First-principles data

Formula  Space group  System  Method  Remark  Result  measured
intermetallic NbW2Au3  P4/mmm  -  vdW-DF3-opt2  -  enthalpy of formation 0.23 eV/atom  -
vanadium nickel silicide VNi2Si2  I4/mmm  -  TPSS  -  calculated band-gap energy 0.00 eV  -
intermetallic TiRu2Al  R-3m  same cell size and shape as MnRu2Al  DFT-LDA  -  near-Fermi-level density of states (DOS, window half-width ≈ 0.4 eV) 0.780 states/eV per atom  -
La4Zn4Ge2InSn  Imm2  -  HSE12s  -  calculated band-gap energy 0.00 eV  -
LaCu2Ga3  P6/mmm  -0.8% biaxial strain in the (10-10) plane  DFT (PBEsol)  -  mean atomic volume 16.8 Å³ per atom  -
SrWO4 (strontium tungstate)  P2/c  -  DFT (PBEsol)  -  enthalpy of formation -2.67 eV/atom  SrWO4 (tetragonal, I41/a): formation enthalpy -1656 kJ/mol, or -2.861 eV/atom
gamma-Y2Si2O7  P21/c  -  r²SCAN+D3(BJ)  -  average electronic part of the relative permittivity 3.088; static refractive index n(0) averaged over directions 1.757  Y2Si2O7 (phase not stated): refractive index 1.731 (at 589 nm, least principal value)
intermetallic RuAl3  P4/nmm  -  rev-vdW-DF2  -  near-Fermi-level density of states (DOS, window half-width ≈ 0.2 eV) 0.517 states/eV per atom  -
RuPt5  C2/m  -  HSE06 hybrid DFT  -  softest optical mode frequency at q = 0 (negative if unstable) 80.92 cm⁻¹  -
titanium zirconium tin sulfide TiZrSnS6  Cm  -  DD-RSH-CAM  -  calculated lowest direct bandgap 1.759 eV  -
GeSe (germanium monoselenide)  R-3m  -  HSE06 hybrid DFT  -  calculated band-gap energy 0.23 eV  GeSe (orthorhombic distorted rocksalt, Pnma): band gap 1.1 eV
ZnHgMgSSe2  Cc  -  r2SCAN meta-GGA  -  maximum phonon frequency at Γ (simulation cell) 340.8 cm⁻¹; formation energy referenced to the Imm2 phases of Mg2ZnSSe2 and Hg2ZnSSe2 1.197 meV per atom  -
In3Hg3AsP2Se3  Cm  -  r2SCAN meta-GGA  -  calculated density 6.545 g/cc; average distance from each atom to its closest neighbor 2.553 Å; a 7.395 Å; lattice parameter b 12.81 Å; c-axis lattice parameter 7.488 Å; cell angle beta (conventional cell) 109.2 °  -
ZnSe  P3m1  +2% biaxial strain in the (0001) plane  DFT (PBEsol)  -  mean atomic volume 23.0 Å³ per atom  unstrained ZnSe (F-43m): volume 22.55 Å³/atom (diffraction)
intermetallic Co4Ni2AlIn5  I4/mmm  -  HISS  -  calculated band-gap energy 0.00 eV  -
Ru2Rh  P-6m2  -  HSE06 hybrid DFT  -  near-Fermi-level density of states (DOS, window half-width ≈ 0.2 eV) 0.695 states/eV per atom  -
chalcopyrite CuGaSe2  I-42d  +0.5% biaxial strain in the (100) plane  PET-OMat-S (machine-learned potential)  -  mean atomic volume 22.7 Å³ per atom  unstrained CuGaSe2 (I-42d): volume 21.76 Å³/atom (293 K, diffraction)
HfTaPt4  Pmmm  -  DFT (PBEsol)  -  softest optical mode frequency at q = 0 (negative if unstable) 75.23 cm⁻¹  -
intermetallic TiAgAl  P6_3/mmc  -  DFT (PBEsol)  -  enthalpy of formation -0.20 eV/atom  -
intermetallic BaCu3  R-3m  same cell size and shape as BaPt3  SOGGA11  -  near-Fermi-level density of states (DOS, window half-width ≈ 0.2 eV) 0.481 states/eV per atom  -
intermetallic Mg2AuAg  Fm-3m  -  r2SCAN meta-GGA  -  mean atomic volume 17.6 Å³ per atom  -
YC (yttrium monocarbide)  R-3m  same cell size and shape as YB  r2SCAN meta-GGA  -  average distance from each atom to its closest neighbor 2.252 Å; mean bond length between the C site and its 3 nearest neighbours 1.932 Å  -
intermetallic Hf2MoAl3  R-3m  -  PET-OMat-S (machine-learned potential)  -  mean atomic volume 17.6 Å³ per atom  -
gold aluminum gallium selenide Au3AlGa2Se6  C2/m  -  PET-OMat-S (machine-learned potential)  -  enthalpy of formation -0.36 eV/atom  -
TiRuCoGa  F-43m  -  BEEF-vdW  -  mean atomic volume 13.4 Å³ per atom  -
Sc3Te2Se  P-3m1  uniaxial strain ∥ [0001]: -1.5%  MACE-MPA-0 (machine-learned potential)  without LO-TO splitting  top zone-centre optical mode 200 cm⁻¹  -
barium cobalt oxide Ba2CoO3  Immm  -  CHGNet 0.3.0 (machine-learned potential)  -  softest optical mode frequency at q = 0 (negative if unstable) 38.54 cm⁻¹  -
barium zirconium nitride BaZrN2  P4/nmm  -  r2SCAN meta-GGA  -  enthalpy of formation -1.54 eV/atom  -
Bi3SbTe4Br4  Cm  -  MACE-MPA-0+D3(BJ) (machine-learned potential)  -  Hill-averaged shear modulus GH 9.24 GPa; VRH Young's modulus 24.01 GPa; maximum phonon frequency at Γ (simulation cell) 167.0 cm⁻¹; formation energy referenced to the P21/m phases of SbTeBr and BiTeBr 0.369 meV per atom; Poisson's ratio (Hill) 0.299  -
lanthanum indium selenide LaInSe2  Pmn2_1  -  DFT (PBEsol)  -  bulk elastic modulus 58 GPa  -
cesium potassium indium chloride CsK2InCl6  R3  -  PET-MAD-S 1.6+D3(BJ) (machine-learned potential)  -  bulk elastic modulus 17 GPa  -
zinc mercury selenide ZnHgSe2  Cm  uniaxial strain ∥ [001]: -1%  MACE-MPA-0 (machine-learned potential)  -  mean atomic volume 27.0 Å³ per atom  -